Computed values

1. hexagonal Ta$_{4}$Rh$_{3}$ (space group #191): MS-PBEl mean atomic volume 16 Å³/atom
2. ilmenite-type MnNiO3 (space group R-3): HSE06 mean atomic volume 9 Å³/atom
3. WNi3Pt (space group Cm): PET-OMat-S (machine-learned potential) mean atomic volume 13 Å³/atom
4. monoclinic lead dioxide (space group #12): PET-OMat-S (machine-learned potential) mean atomic volume 16 Å³/atom; vs observed: PbO2 (P42/mnm): volume 13.87 Å³/atom (diffraction)